formula	space group	theory	remark	heat of formation [eV per atom]	measured
SnGeSi	Imm2	vdW-DF-cx	-	0.2	-
TaTiGe2Si2	Amm2	PET-MAD-S 1.6 (machine-learned potential)	-	-0.2	-
MgHfPt2	Fm-3m	PBEsol	-	-1.0	-
RbK2TlCl4	P2/m	SevenNet-l3i5 (machine-learned potential)	-	-1.8	-
Zr2TiS6	C2/m	HSE06	doubtful: it includes the strain energy of another functional's geometry	-1.6	-
TiAg	Pmma	PET-OMat-S (machine-learned potential)	-	0.1	TiAg (P4/nmm): formation enthalpy -3.199 kJ/mol (powder, direct synthesis calorimetry)
W2Mo2Ge3Si5	P4mm	optB88-vdW	-	0.0	-
La2GaSbTe6	Cm	optB86b-vdW	doubtful: it includes the strain energy of another functional's geometry	-0.8	-
La2YF3At6	Cm	LDA	doubtful: it includes the strain energy of another functional's geometry	-2.4	-
GaSb2O4Br	P4/mmm	LDA	-	-1.6	-
ScZrRu2	P4/mmm	r²SCAN+rVV10	-	-0.7	-
MgAl2HfO6	R3	RPA@r²SCAN	doubtful: it includes the strain energy of another functional's geometry	-3.4	-
MgSc2ZrO6	R3	SevenNet-0 (machine-learned potential)	-	-3.3	-
ZnHgIn2F10	P-1	HSE06	-	-2.3	-
KAlO2 (potassium aluminate)	Pna21	r²SCAN+D3(BJ)	doubtful: it includes the strain energy of another functional's geometry	-2.9	KAlO2 (Pbca): formation enthalpy -1141 kJ/mol (298 K)
CaCu2In	Pmma	PBEsol	-	-0.3	-
TaP2	P6/mmm	PBEsol	-	0.1	-
CaCd2Ga2N4	Cm	PET-OMat-S (machine-learned potential)	-	-0.1	-
Sc2HfSe4	Cmmm	r2SCAN	-	-1.8	-
Hf2TiGeC4	P3m1	r2SCAN	-	-0.2	-
RbIrSe2	R-3m	rSCAN	doubtful: it includes the strain energy of another functional's geometry	-0.7	-
Ag2CuTaTe4	P-42m	vdW-DF2	-	-0.2	-
Cu2InGaSe2O2	Fmm2	PBEsol	-	-0.6	-
half-Heusler ZrIrSb	-	r2SCAN	-	-1.1	-
TiMoS4	R3m	LDA	-	-1.2	-
Ti4PdPt3Ge4	P-43m	HSE06	-	-1.0	-
Rb3AgTe	P63/m	optB88-vdW	doubtful: it includes the strain energy of another functional's geometry	-0.6	-
Ta3CN2	P-62m	r²SCAN+D3(BJ)-ATM	-	-1.1	-
Y2CS	R3m	MS1	-	-1.3	-
Fe3Se4 (triiron tetraselenide)	Fd-3m	PBEsol	not the ground state	-0.2	Fe3Se4 (C2/m): formation enthalpy -212.2 kJ/mol
Ba2RuGaO6	Fm-3m	r2SCAN	not the ground state	-2.2	-
2H-vanadium ditelluride	-	MACE-MPA-0 (machine-learned potential)	doubtful: it includes the strain energy of another functional's geometry	-0.3	-